First-principles data

Task: estimate the r2SCAN+rVV10 result for Al23O7 (space group C2/m).
Answer: magnetization M 0.00 μ_B/atom

Q: What does r2SCAN give for Heusler Co2GeTi?
A: The maximum magnetic moment on an individual atom is 1.20 μ_B, the spontaneous magnetization is 0.48 T, the abs(P(EF)) is 100 % and the magnetic energy difference ΔE = E_other − EFM (lowest-energy other order) is 140 meV per magnetic atom.
Experiment gives it a saturation moment per atom of 0.485 μB (L2_1).

Task: estimate the r2SCAN+U result for F48KV15 (space group P-1) (remark: the magnetic order is undecided).
Answer: magnetization M 0.41 μ_B/atom

Task: estimate the r2SCAN+D4 result for O30S4Te5W (space group P-1).
Answer: atomic volume 12.4 Å^3/atom

Task: estimate the r2SCAN+rVV10 result for Bi2Mg5Te2(113) (space group P42/nmc).
Answer: surface energy per unit area 0.55 J m-2

Q: What does r2SCAN give for NaSr2Co8Al6Si2 (space group P4/mmm)?
A: The ρ_calc is 4.74 g/cm3, the E_hull (compound itself excluded from the hull) is 26 meV per atom, the cohesive energy is 4.31 eV/atom and the Fermi-level density of states is 0.31 per eV per atom.

Task: estimate the HSE06 result for MgO26Ta10 (space group Pc).
Answer: calculated band-gap energy 4.00 eV

Q: What does r2SCAN give for CuHf2Nb3Si3 (space group Pnma)?
A: The magnetization M is 0.00 μ_B/atom.

Q: What does HSE06 give for Ba2SrTi2O7 (space group I4/mmm)?
A: The calculated smallest direct gap is 3.60 eV.

Task: estimate the HSE06 result for Al2BiO6Y (space group P21/m).
Answer: calculated smallest direct gap 4.75 eV and calculated Eg (with SOC) 3.83 eV

Task: estimate the DD-RSH-CAM with spin-orbit coupling result for barium aluminate (space group P63/mcm).
Answer: calculated bandgap difference (lowest direct − fundamental, DD-RSH-CAM) 0.00 eV

Task: estimate the r2SCAN result for In6Ni7Sr (space group Ibam) (without spin polarization).
Answer: atomic volume 16.9 Å^3/atom

Q: What does r2SCAN+rVV10 give for C13Fe4O12S4 (space group P-1)?
A: The ρ_calc is 2.23 g/cm3, the E_hull (compound itself excluded from the hull) is 321 meV per atom and the cohesive energy is 5.65 eV/atom.

Task: estimate the r2SCAN+rVV10 result for Na2PtSi (space group I4/mmm).
Answer: atomic volume 33.4 Å^3/atom

Q: What does HSE06 with spin-orbit coupling where it matters, averaged at 300 K, over all directions give for CaMgTe2 (space group R-3m)?
A: The avg. mh* at the HSE06 level is 0.58 m₀.

Task: estimate the HSE06 result for CaHfGeO5 (space group C2/c).
Answer: calculated smallest direct gap 5.62 eV

Task: estimate the r2SCAN+rVV10 result for rhombohedral germanium selenide.
Answer: atomic volume 22.9 Å^3/atom
Experimentally, GeSe (Pnma) has a volume of 22.91 Å³/atom (diffraction).

Task: estimate the r2SCAN result for Al7FeGa8Mg8O32 (space group C2).
Answer: bulk elastic modulus 204 GPa

Task: estimate the PBEsol result for Cu15BeB16PSe31 (space group P1).
Answer: atomic volume 16.4 Å^3/atom

Task: estimate the an independent-particle absorption spectrum (r2SCAN, shifted to G0W0's gap) result for MgZnO2 (space group I41/amd) (gap: G0W0, wavelength: 589, thickness: 500).
Answer: calculated offset of the absorption edge above Eg 1.18 eV, real part of the complex refractive index at 589 nm 1.86 and birefringence at a wavelength of 589 nm 0.025

Task: estimate the r2SCAN result for O24PdSn5Sr12(120) (space group P-1).
Answer: surface energy per unit area 1.11 J m-2

Q: What does r2SCAN give for 8H-silicon carbide?
A: The splitting between the lowest and next conduction bands at the conduction band minimum is 0.35 eV, the minimum VB1–VB2 splitting over states near the VBM is 0.00 eV, the mh* along the lightest direction is 1.15 m₀, the mh* along the heaviest direction is 1.49 m₀, the absolute VBM offset between spin channels is 0.00 eV and the splitting between the top two valence bands at the VBM is 0.00 eV.
In experiments on SiC (α, P63mc), the hole mass is 1 m_e (weighted average).

Task: estimate the r2SCAN result for PdRb2S12Si5 (space group P4/nbm).
Answer: magnetization M 0.00 μ_B/atom

Q: What does r2SCAN give for BeZn2P6 (space group Pna21)?
A: The ρ_calc is 3.24 g/cm3, the E_hull (compound itself excluded from the hull) is 26 meV per atom and the cohesive energy is 3.33 eV/atom.